## Ga6 Li1 Pd1 (P4/mmm)
MACE-MPA-0 (machine-learned potential) results
remark: doubtful: it relaxed to a cell whose proportions differ from the given one's by over 8%
average volume per atom: 19.1 Å³/atom

## cobalt monoboride (Pnma), (001)-plane biaxial strain: +1.6%
PET-MAD-S 1.6 (machine-learned potential) results
E_strained − E_unstrained: 5.828 meV per atom
average in-plane normal stress (+ tensile, − compressive): 7.577 GPa

## 2H-WSSe
LDA results
average volume per atom: 18.3 Å³/atom

## Mo1 N2 V1 (P-3m1)
LDA results
formation energy: -1.41 eV per atom

## Rb4 S4 Sn1 (P-43m), with the lattice vectors of Cs₄SnS₄
PET-MAD-S 1.6 (machine-learned potential) results
Hill-averaged shear modulus GH: 8.16 GPa
Hill-averaged Young's modulus: 17.24 GPa
elastic constant C11: 17.31 GPa
elastic constant C12: 1.08 GPa
elastic constant C44: 8.18 GPa
νH: 0.057

## Cd1 Ge1 In2 O6 (P-6m2)
r2SCAN results
remark: doubtful: it includes the strain energy of another functional's geometry
formation energy: -1.50 eV per atom

## monoclinic nickel tungstate
BLYP results
remark: not the ground state
largest local magnetic moment (spin contribution): 1.558 μB
measured: ordered moment = 2.25 μB (for Ni, by neutron diffraction, on a single crystal)

## Ge1 Ni1 Pt1 (P3m1)
r2SCAN results
density of states N(E) averaged over approximately EF ± 0.2 eV: 0.447 states/eV per atom

## PbGe4 (I-4m2)
PW91 results
remark: doubtful
density of states N(E) averaged over approximately EF ± 0.2 eV: 0.149 states/eV per atom

## vanadium(II) bromide (P-3m1)
LDA+U results
remark: not the ground state
electron effective mass: 1.15 m₀

## Mg1 Se1 Te1 Zn1 (Pmm2), (001)-plane biaxial strain: +1.5%
r2SCAN results
hole effective mass (harmonic mean over directions): 0.388 m₀
E_strained − E_unstrained: 2.027 meV per atom
average in-plane normal stress (+ tensile, − compressive): 0.820 GPa

## silicon carbide (P-6m2), (0001)-plane biaxial strain: +3.6%
LDA results
average volume per atom: 13.8 Å³/atom
measured: unstrained SiC (R3m): volume = 10.34 Å³/atom (diffraction)

## Ba2ZrTaO6 (P4/mmm)
MACE-MPA-0 (machine-learned potential) results
average volume per atom: 14.8 Å³/atom

## Ge3 Si5 (P-43m)
GFN1-xTB (tight binding) results
Hill-averaged shear modulus GH: 40.94 GPa
Hill-averaged Young's modulus: 104.7 GPa
elastic constant C11: 119.0 GPa
elastic constant C12: 59.04 GPa
elastic constant C44: 50.44 GPa
νH: 0.279

## Br1 I5 Na2 Si1 (I4mm)
PBEsol results
average volume per atom: 38.0 Å³/atom

## Bi1 Ca1 Sr1 (I4/mmm)
SevenNet-0 (machine-learned potential) results
formation energy: -0.72 eV per atom